{"compound": "TiCoRhSi", "space_group": "Cmmm", "system": "SL with (m, n) = (2, 2)", "method": "DFT-PBEsol", "mass per unit volume [g/cm³]": 7.941, "average nearest-neighbor distance ⟨dNN⟩ [Å]": 2.539, "a [Å]": 5.457, "b-axis lattice constant [Å]": 6.687, "lattice parameter c [Å]": 10.90, "mean separation ⟨d⟩ between rhodium and its 12 closest neighbors [Å]": 2.644}
{"compound": "Zr2Ir4SnSi", "space_group": "Amm2", "system": "SL with (m, n) = (1, 1)", "method": "PET-OMAD-S (machine-learned potential)", "formation enthalpy [eV/atom]": -0.67}
{"compound": "Ir2SiGeP2", "space_group": "Pm", "system": "SL with (m, n) = (1, 1)", "method": "DFT-r2SCAN", "mean separation ⟨d⟩ between germanium and its 6 closest neighbors [Å]": 2.613, "mean separation ⟨d⟩ between silicon and its 6 closest neighbors [Å]": 2.575}
{"compound": "ReSTe", "space_group": "F-43m", "method": "DFT-r2SCAN", "a [Å]": 10.14, "mass per unit volume [g/cm³]": 8.823, "average nearest-neighbor distance ⟨dNN⟩ [Å]": 2.497, "mean separation ⟨d⟩ between tellurium and its 3 closest neighbors [Å]": 2.818, "measured": "a = 10.044 Å (296 K, diffraction)"}
{"compound": "WPtRhCo", "space_group": "Pma2", "system": "SL with (m, n) = (2, 2)", "method": "DFT-HSE06", "remark": "doubtful: it includes the strain energy of another functional's geometry", "formation enthalpy [eV/atom]": -0.22}
{"compound": "Rh5Sn", "space_group": "Cmmm", "method": "DFT-PBEsol", "cell volume per atom [Å³/atom]": 14.4}
{"compound": "ordered Zr0.5Ti0.5Ge2", "space_group": "Amm2", "method": "DFT-r2SCAN", "mass per unit volume [g/cm³]": 6.925, "average nearest-neighbor distance ⟨dNN⟩ [Å]": 2.641, "a [Å]": 3.722, "b-axis lattice constant [Å]": 3.737, "lattice parameter c [Å]": 14.81, "mean separation ⟨d⟩ between zirconium and its 10 closest neighbors [Å]": 2.888}
{"compound": "RbLaS2", "space_group": "R-3m", "method": "DFT-PBEsol", "directionally averaged hole effective mass (harmonic mean) [m_0]": 0.754}
{"compound": "ordered Ag2In0.5Ga0.5", "space_group": "C2/m", "system": "SL with (m, n) = (2, 2)", "method": "DFT-r2SCAN", "remark": "doubtful: the k-mesh, or the interpolation on it, may be too coarse", "average DOS within approximately ±0.4 eV of the Fermi level [states/eV per atom]": 0.279}
{"compound": "TaNbGaC", "space_group": "Pm", "system": "SL with (m, n) = (1, 1)", "method": "vdW-DF3-opt1", "remark": "doubtful: it includes the strain energy of another functional's geometry", "formation enthalpy [eV/atom]": -0.59}
{"compound": "Sc4BC", "space_group": "P-4m2", "system": "SL with (m, n) = (2, 2)", "method": "DFT-PBEsol", "formation enthalpy [eV/atom]": -0.25}
{"compound": "La2CuAuIn2Ga4", "space_group": "Pmm2", "system": "SL with (m, n) = (1, 1)", "method": "PET-MAD-S 1.6 (machine-learned potential)", "formation enthalpy [eV/atom]": -0.62}
{"compound": "potassium metaaluminate (KAlO2)", "space_group": "P6_3/mmc", "method": "HLE17", "CBM effective mass [m_0]": 0.51}
{"compound": "Ga6N3P2As", "space_group": "Pm", "method": "DFT-PBEsol", "cell volume per atom [Å³/atom]": 15.6}
{"compound": "Ta3FeNi", "space_group": "Cmmm", "system": "SL with (m, n) = (1, 1)", "method": "EAM (force field)", "compression modulus [GPa]": 137}
{"compound": "Zr4TaWAu2", "space_group": "P4/mmm", "system": "1 + 1 superlattice", "method": "SevenNet-l3i5 (machine-learned potential)", "compression modulus [GPa]": 135}